Computed values

PBEsol run on Nb5Se4 (space group I4/m, No. 87), uniaxial [100] strain of +1.5% finished: volume = 18.4 Å³/atom
LDA run on NpRu2Ge2 (space group I4/mmm, No. 139) finished: volume = 16.8 Å³/atom
PBEsol run on CaInF6 (space group Fm-3m, No. 225), (001) in-plane biaxial strain of +1.5% finished: volume = 20.4 Å³/atom
LDA run on Y4IrTe3 (space group Cmmm) finished: volume = 26.8 Å³/atom
PBEsol run on PbSn2ZnS4 (space group P2/m, No. 10) finished: volume = 22.2 Å³/atom
MACE-MPA-0+D3(BJ) (machine-learned potential) run on urea (CH4N2O), P = 2 GPa finished: volume = 8.7 Å³/atom [experimental value: CH4N2O (P-421m) at ambient pressure: volume 9.11 Å³/atom (293 K, diffraction)]
PBEsol run on MgZnSn2P4O16 (space group C2/m, No. 12) finished: volume = 11.6 Å³/atom
PET-OMat-S (machine-learned potential) run on Na2Li2TiS2O2 (space group C2/m, No. 12), P = 4 GPa finished: volume = 13.2 Å³/atom
PBEsol run on Ni7Si (space group Fm-3m, No. 225), uniaxial [111] strain of +1.2% finished: volume = 10.4 Å³/atom
r²SCAN run on Mg4LaAl3 (space group P4/mmm, No. 123) finished: volume = 24.1 Å³/atom
rSCAN run on YLuN2 (space group P-3m1, No. 164) finished: volume = 13.9 Å³/atom
r2SCAN+rVV10 run on Cs2AsGeH (space group P21/m) finished: volume = 30.8 Å³/atom
PBEsol run on magnesium nitride (space group P-3m1, No. 164) finished: volume = 11.5 Å³/atom
EAM (force field) run on Ti5Co4Ag (space group P4/mmm, No. 123) (remark: doubtful: it relaxed to a cell whose proportions differ from the given one's by over 8%) finished: volume = 14.9 Å³/atom
r2SCAN+rVV10 run on Ta2AgTe4 (space group P3m1, No. 156) finished: volume = 26.0 Å³/atom
PET-OMat-S (machine-learned potential) run on YNi2Ge (space group P63/mmc) finished: volume = 16.3 Å³/atom
HSE06 run on Mn5Ga6 (space group Immm) (remark: doubtful: it relaxed to a cell whose proportions differ from the given one's by over 8%) finished: volume = 16.6 Å³/atom
PET-OMat-S (machine-learned potential) run on BaSrPbF6 (space group Imm2, No. 44) finished: volume = 18.4 Å³/atom
PET-MAD-S 1.6+D3(BJ) (machine-learned potential) run on carbon dioxide (space group Pbcn, No. 60), (100) in-plane biaxial strain of -2.25% finished: volume = 14.1 Å³/atom [experimental value: unstrained CO2 (Pa-3): volume 14.82 Å³/atom (150 K, diffraction)]
SevenNet-l3i5 (machine-learned potential) run on BaZrS4 (space group C2/c, No. 15) finished: volume = 31.2 Å³/atom
PBEsol run on SrBa2Te3 (space group P-3m1, No. 164) finished: volume = 39.9 Å³/atom
PBEsol run on SrCu2SnSb2 (space group P-3m1, No. 164) finished: volume = 23.9 Å³/atom
PBEsol run on Ag3LaGa2O6 (space group C2/m, No. 12), uniaxial [100] strain of +1% finished: volume = 13.9 Å³/atom
rev-vdW-DF2 run on GaAs5Se6Te3 (space group P3m1, No. 156), (0001) in-plane biaxial strain of -3% finished: volume = 23.9 Å³/atom
r²SCAN run on Nb5MnRh4 (space group P4/mmm, No. 123) finished: volume = 15.4 Å³/atom
PBEsol run on Ta3W6Mo2 (space group C2/m) finished: volume = 16.1 Å³/atom
WC run on pyrite-type lead dioxide (space group Pa-3, No. 205), (001) in-plane biaxial strain of +0.5% finished: volume = 13.5 Å³/atom [experimental value: unstrained PbO2 (P42/mnm): volume 13.87 Å³/atom (diffraction)]
r²SCAN run on NaGaSbH (space group P63mc, No. 186) finished: volume = 21.9 Å³/atom
rVV10 run on W2VTe4Se2 (space group P3m1, No. 156) finished: volume = 25.4 Å³/atom
PBEsol run on HgAsP (space group C2, No. 5) finished: volume = 21.4 Å³/atom
r²SCAN run on Cu9In2Ge (space group P4/mmm, No. 123) finished: volume = 13.3 Å³/atom
PBEsol run on Sr2Sc2O5 (space group P4/mmm), -1.5% biaxial strain in the (100) plane finished: volume = 14.0 Å³/atom